DFT (r2SCAN) gives KHTe (P1) (remark: doubtful: it includes the strain energy of another functional's geometry) a ΔH_f of -0.66 eV per atom.
DFT (r2SCAN) gives an atomically thin sheet of ZrSn2SSe5 (Cm) (thickness 1 layer) (remark: doubtful: it includes the strain energy of another functional's geometry) a ΔH_f of -0.77 eV per atom.
DFT (r2SCAN) gives WCr8 (I4/mmm) (remark: doubtful: a missing or small moment may come from starting with too little spin, or none) a ΔH_f of 0.29 eV per atom.
OFR2 predicts that MgNb2Ir3 (P4/mmm) (remark: doubtful: it includes the strain energy of another functional's geometry) has a ΔH_f of -0.51 eV per atom.
r2SCAN+SOC predicts that NbVMo2B4 (Amm2) (remark: doubtful: it includes the strain energy of another functional's geometry) has a ΔH_f of -0.70 eV per atom.
SevenNet-l3i5 (machine-learned potential) gives Ca4IrPt (C2/c) a ΔH_f of -0.59 eV per atom.
PET-MAD-S 1.6 (machine-learned potential) predicts that AgIn3 (P-6m2) has a ΔH_f of 0.04 eV per atom.
DFT (r2SCAN) gives brannerite-type UTi2O6 a ΔH_f of -3.46 eV per atom. As measured, it has a formation enthalpy of -2978 kJ/mol, or -3.429 eV per atom (for the composition U₀.₉₇Ti₂.₀₃O₆, at 298 K, by oxide melt solution calorimetry).
MACE-MPA-0 (machine-learned potential) predicts that Ba2Hf3O8 (C2/m) has a ΔH_f of -3.52 eV per atom.
BEEF-vdW gives Zr8C4N (R-3m) (remark: doubtful: it includes the strain energy of another functional's geometry) a ΔH_f of -0.91 eV per atom.
hybrid DFT (HSE06) predicts that WCoGe2Si2 (P4/mmm) has a ΔH_f of 0.06 eV per atom.
hybrid DFT (HSE06) gives Au4Ag2CdSn2 (Cm) a ΔH_f of -0.07 eV per atom.